Computed values

Crystal & Space group & Case & measured & Theory & Result \\
\hline
Zr$_2$Pt$_3$Pd$_3$ & Pmmm & - & - & PBEsol & optical reflectance for 589 nm light 62.25 %; refractive index at a wavelength of 589 nm 5.777; extinction coefficient κ (λ = 589 nm) 3.910; refractive index at a wavelength of 193 nm 1.122; extinction coefficient κ (λ = 193 nm) 2.146 \\
Ba$_2$SrY$_3$Ag$_3$Al$_3$ & Imm2 & - & - & PBEsol & electronic density of states near the Fermi level (within about 0.4 eV) 0.743 states/eV per atom \\
TeF$_6$ & Im-3m & at 6 GPa & - & vdW-DF2 & elastic stiffness coefficient c$_{11}$ 155.8 GPa; elastic stiffness coefficient c$_{12}$ 12.99 GPa; elastic stiffness coefficient c$_{44}$ -10.66 GPa \\
CuCNS & P63mc & -4.5% uniaxial strain along [11-20], other dimensions held & CuCNS (rhombohedral beta-CuCNS, R3m): smallest direct gap 3.84 eV (film, UV-vis absorption) & GLLB-SC & calculated minimum vertical band gap 4.092 eV \\
AuIn$_3$As$_2$S$_2$ & P-4m2 & - & - & r²SCAN & min. optical phonon freq. at Γ (imag. as negative) -33.81 1/cm \\
CoGe$_2$ & P4$_2$/mnm & +3% biaxial strain in the (001) plane, other dimensions held & - & HSEsol+SOC & electronic density of states near the Fermi level (within about 0.2 eV) 0.309 states/eV per atom; energy difference ΔE with respect to the unstrained lattice 26.53 meV atom⁻¹; average in-plane stress (tensile positive) 8.403 GPa \\
ScInSi$_2$O$_7$ & Imma & -1% biaxial strain in the (001) plane & - & HSE06 & calculated energy gap 4.67 eV \\
Co$_3$GaVSe$_8$ & R3m & - & - & r²SCAN & electronic density of states near the Fermi level (within about 0.4 eV) 0.406 states/eV per atom \\